Experiment gives PuSb (Fm-3m) an ordered moment of 0.75 μB (single crystal, for Pu, neutron diffraction). PBEsol+SOC gives rock-salt PuSb a density of states within about 0.4 eV of the Fermi level of 2.718 states/eV per atom, a largest spin moment on one atom of 4.632 μB and a largest orbital moment on one atom, in size of 3.022 μB. HSE06 predicts that Co4 Ge3 Nb4 Si1 (P4̄3m) has an elastic Debye temperature of 517.6 K. r2SCAN+rVV10 predicts that a Sb1 Si1 V1(100) slab (P4/nmm) (8.8 Å thick) has a density of states within about 0.2 eV of the Fermi level of 0.434 states/eV per atom, a spin polarisation near the Fermi level of -45.66 % and a largest spin moment on one atom of 1.740 μB. PBEsol gives a neutral Hg vacancy in Cd2HgZnTe4 (Pm) (32-atom cell) (remark: doubtful: the moment doesn't fit the electron count, so bands are partly filled on this k-mesh) a net spin moment of the cell of 0.693 μB and a largest spin moment on one atom of 0.083 μB. PET-MAD-S 1.6 (machine-learned potential) predicts that Au5 Ba4 Sr1 (P4/mmm) has a lowest optical phonon at the zone centre (negative if imaginary) of 25.11 cm⁻¹. HSE12s predicts that an Al1 Cu5 Zn2(100) slab (I4/mmm) (9.3 Å thick) (remark: doubtful: it includes the strain energy of another functional's geometry) has a surface energy of 1.28 J/m2. optB88-vdW predicts that a neutral S vacancy (site 1 of 5) in a sheet of Ta2Mo3S10 (30-atom cell) has a work function of 5.86 eV. r²SCAN predicts that an Al1 La1 Zn1(100) slab (Imm2) (9.2 Å thick) has a surface energy of 1.17 J/m2. r²SCAN gives a film with its surfaces parallel to the (110) planes of Pd2 Sc3 Zn1 (approximately 9 Å thick, with Cu on the outermost Pd sites) a computed band gap of 0.00 eV. HSE12s+SOC gives a neutral Cl-on-Os antisite defect in a sheet of Cl2 O2 Os1 (cell size N_atoms = 20) (remark: doubtful) a density of states within about 0.4 eV of the Fermi level of 0.300 states/eV per atom. PBEsol gives Ca2 Ge1 Rh1 Sn1 (C2/m) a bulk modulus of 62 GPa. LDA gives Lu substituting for Sc in rock-salt ScSe (Fm-3m) (1 in 16) (remark: doubtful: it includes the strain energy of another functional's geometry) a substitution energy of 0.12 eV. LDA predicts that a 2D sheet of S10 Ti2 Zr3 (C2/m) (1 ML) (remark: doubtful: it includes the strain energy of another functional's geometry) has a formation energy of -1.58 eV/atom. r2SCAN+D3(BJ) predicts that Ge substituting for Al in H6AlO4I (C2/c) (1 in 4) has a net spin moment of the cell of 1 μB and a largest spin moment on one atom of 0.258 μB. PBEsol gives a neutral Sn-on-Zn antisite defect in Nb1 Sn1 Ti1 Zn1 (Pmmm) (pure-element reservoirs, 32-atom supercell) a formation energy of 0.68 eV. r²SCAN gives a substitutional Au impurity at the Te site (4-fold site) in Ga2 Te5 (I4/m) (1 of 20 replaced) a lattice constant a of 8.092 Å, a lattice constant c of 6.916 Å, a mean distance from the doped site to its 4 nearest neighbours of 2.817 Å and a change in volume per atom of -1.482 %. HSE06 gives a substitutional Cs impurity at the Ba site (12-fold site) in Ba3 Nb2 O9 Sr1 (P3̄m1) (1 of 9 replaced) (remark: doubtful: the k-mesh, or the interpolation on it, may be too coarse) a computed gap between filled and empty levels of 0.025 eV. r²SCAN predicts that a neutral O-site vacancy (4-fold site) in Ac2 O3 (P3̄m1) (cell size N_atoms = 30) has a mean outward shift of the defect site's first shell of neighbours of 0.064 Å and a largest shift of a host atom of 0.096 Å. TPSSh predicts that a neutral Os-on-Rb antisite in Rb2OsF2Cl4 (C2/m) (36-atom cell) has a computed gap between filled and empty levels of 0.664 eV, a net spin moment of the cell of 7 μB and a largest spin moment on one atom of 1.583 μB. PET-OMat-S (machine-learned potential) gives TaNb4Si3 (I4/mcm) a shear modulus (Hill average) of 96.72 GPa, a Young's modulus (Hill average) of 247.2 GPa, an elastic constant C11 of 360.9 GPa, an elastic constant C12 of 116.2 GPa, an elastic constant C13 of 107.0 GPa and an elastic constant C33 of 295.8 GPa. HSE06 predicts that a neutral Mg-on-vanadium antisite defect in Mg1 Ru2 V1 (P4/mmm) (pure-element reservoirs, 32-atom supercell) (remark: doubtful: it includes the strain energy of another functional's geometry) has a formation energy of 2.60 eV. HSE12s gives the (110) surface of TaNbNi (Fmmm) (8.4 Å film) (remark: doubtful: it includes the strain energy of another functional's geometry) a surface energy of 2.74 J/m2. r²SCAN predicts that a Ni2 Sn1 Ti2(100) slab (P4₂/mnm) (6.7 Å thick) has a work function of 3.93 eV. r²SCAN predicts that a substitutional Sn impurity at the Al site in Al2 S1 Si1 (I4̄2d) (1 of 32 replaced) has a lattice constant a of 5.555 Å, a lattice constant c of 11.31 Å, a mean distance from the doped site to its 4 nearest neighbours of 2.641 Å and a change in volume per atom of 0.774 %. LDA predicts that an Al1 Rh2 Ta1(110) slab (P4/mmm) (10.2 Å thick) has a work function of 4.70 eV. When undoped Cu1 O6 Ta2 (phase not stated) is measured, the band gap is 2.4 eV (approximate). HISS gives a substitutional Ti impurity at the Ta site in Cu1 O6 Ta2 (P1̄) (1 of 8 replaced) (remark: not the ground state; doubtful) a computed widest gap near the Fermi level of 2.652 eV. PBEsol gives the (010) surface of GeSi5 (P2/c) (10.9 Å film, hydrogen-capped) (remark: doubtful: the cell's symmetry or starting geometry may have kept it from a lower structure) an electron affinity of 3.83 eV. rVV10 gives a neutral Se vacancy (next to 3 Mn and 1 V) in VMn2Se3 (Pm) (24-atom cell) (remark: doubtful) a net spin moment of the cell of 0.300 μB and a largest spin moment on one atom of 3.625 μB. HSE06 gives a neutral As-site vacancy (site 2 of 2) in As5 Ca8 S1 (I4̄) (cell size N_atoms = 28) a density of states within about 0.4 eV of the Fermi level of 0.100 states/eV per atom. SCAN predicts that a Pb4 S1 Se3(010) slab (C2/m) (6.4 Å thick) has an electron affinity of 4.43 eV. r2SCAN+D3(BJ) predicts that a neutral H interstitial defect in Au1 K5 O2 Pt1 (P4/mmm) (cell size N_atoms = 36) has a net spin moment of the cell of 1 μB and a largest spin moment on one atom of 0.124 μB. HSE06 gives Cs3 Ga1 O6 Tl2 (C2/m) a mean distance from Tl to its 6 nearest neighbours of 2.332 Å and a mean distance from Ga to its 6 nearest neighbours of 2.101 Å.